formula; space group; case; method; remark; result; measured
AlAu; -; (100)-oriented slab, around 13 angstroms thick, outermost aluminum swapped out for tin; r²SCAN; doubtful; DOS within ~0.2 eV of EF 0.341 states/eV per atom; -
tetragonal Ti3C2F; #115; N dopant on a C site (N_C), 1 of 8 replaced; PET-OMat-S (machine-learned potential); -; substitution energy E_sub -2.06 eV; -
orthorhombic CdAg2 (001); #71; 9.0 Å thick; PBE; -; "⟨dNN⟩ 2.888 angstrom; z_max − z_min of the slab's atomic positions 7.267 angstrom; smallest interatomic separation 2.882 angstrom"; -
rhombohedral CoYO3; #167; -; PBE; doubtful: the gap is so narrow that the bands may be inverted; reciprocal of the direction-averaged inverse hole effective mass 2.693 mₑ; -
Ga2TeSe; -; neutral Ga vacancy (V_Ga) (next to 1 Ga and 3 Se) in a sheet, supercell of 36 atoms; PBEsol; doubtful; WF 5.35 eV; -
Ti6CN5; P-1; neutral N vacancy (site 3 of 3), 24-atom cell, from the pure elements; PBEsol; -; energy of formation 2.95 eV; -
hexagonal AlTi2N (11-20); #194; 4.5 Å thick; PBE; -; surface energy σ 2.17 J/m2; -
hexagonal MoW2C3; #187; -; r²SCAN; -; "a 2.916 angstrom; cell parameter along the c axis 8.504 angstrom"; -
trigonal Nb2C (11-20); #164; 6.3 Å thick; PBE; -; "⟨dNN⟩ 2.111 angstrom; z_max − z_min of the slab's atomic positions 4.566 angstrom; smallest interatomic separation 2.072 angstrom"; -
Sc2Pb; P63/mmc; (10-10) surface, 17.8 Å film; PBE; -; WF 3.52 eV; -
trigonal GaAl5P3As3; #157; -; PBE; -; "calculated Vickers hardness (empirical relation) 6.393 GPa; longitudinal acoustic velocity (polycrystalline average) 6.306 km s⁻¹; transverse wave speed cT in a polycrystalline solid 3.603 km s⁻¹; Debye temperature ΘD from the average sound velocity 424.3 K"; -
AlN (10-10); -; 10.9 Å thick; PBEsol; -; calculated lowest direct band-gap energy E_dir 2.704 eV; bulk AlN (wurtzite, P63mc): band gap = 6.2 eV (300 K, direct)
cubic BAs; #216; neutral antisite B on the As sublattice (B_As), supercell of 54 atoms; PBE; -; "mean outward NN displacement Δr around the defect -0.246 angstrom; largest displacement magnitude among host-lattice atoms 0.246 angstrom"; -
tetragonal Li3PS4; #121; -; PET-OMat-S+D3(BJ) (machine-learned potential); -; enthalpy of formation -1.05 eV/atom; -
CsKNa8Ba2; P3m1; -; PBEsol; -; average volume per atom 46.2 Å³/atom; -
hcp Pd; P63/mmc; (10-10) surface, 9.6 Å film; BLYP; -; DOS within ~0.2 eV of EF 1.964 states/eV per atom; -
Sb4Se3Te3; C2/m; (010) surface, 6.2 Å film; PBEsol+D3(BJ); -; WF 4.79 eV; -
tetragonal Zr2CuSb3; #115; -; PBEsol; -; average volume per atom 21.4 Å³/atom; volume = 22.51 Å³/atom (diffraction)
monoclinic MoSeTe; #6; two-dimensional structure, 2 layers thick; PBE+D3(BJ); -; cleavage energy 0.50 J/m2; -
orthorhombic Si3Ge2C3; #35; -; SCAN; -; ΔH_mix relative to Si5C3 (P-43m) and Ge5C3 (P-43m) 30.84 meV per atom; -
monoclinic MnTaSi4 (100); #12; 15.6 Å thick; PBE; -; surface energy σ 1.49 J/m2; -
tetragonal TiLiO2; #141; -; PBE; -; "a 4.068 angstrom; cell parameter along the c axis 8.500 angstrom"; -
tetragonal NbTaN; #129; O dopant on a N site (O_N), 1 of 8 replaced; PBEsol; -; substitution energy E_sub -1.12 eV; -
hcp Ni (10-10); #194; 8.5 Å thick; r²SCAN+rVV10; -; WF 4.86 eV; Ni (Fm-3m): work function = 5.03 eV (polycrystal, thermionic)
cubic ZrHf3N4; #221; -; LDA; -; DOS within ~0.4 eV of EF 0.307 states/eV per atom; -
orthorhombic Co2MoB4 (001); #71; 18.5 Å thick; MACE-MPA-0 (machine-learned potential); -; surface energy σ 2.52 J/m2; -
FeCoNi; I4mm; (100) surface, 5.0 Å film; PBE; -; WF 4.44 eV; -
monoclinic GeSi2; #8; neutral antisite Si on the Ge sublattice (Si_Ge) (site 3 of 4), 36-atom simulation cell, Ge-rich chemical potentials; r²SCAN; doubtful: it includes the strain energy of another functional's geometry; energy of formation -0.06 eV; -
1T-VTe2; P-3m1; sheet, 4 layers; PBE+D3(BJ); -; "⟨dNN⟩ 2.674 angstrom; vertical distance between the top and bottom atoms 22.74 angstrom; average layer-to-layer distance 6.421 angstrom"; -
monoclinic Al4Ni3 (001); #12; 9.1 Å thick; PBE; -; surface energy σ 1.40 J/m2; -
orthorhombic Ge7SnSi2; #44; -; PBE; -; enthalpy of formation 0.05 eV/atom; -
Sc3InAlGaN6; Cm; -; PBEsol; -; enthalpy of formation -1.18 eV/atom; -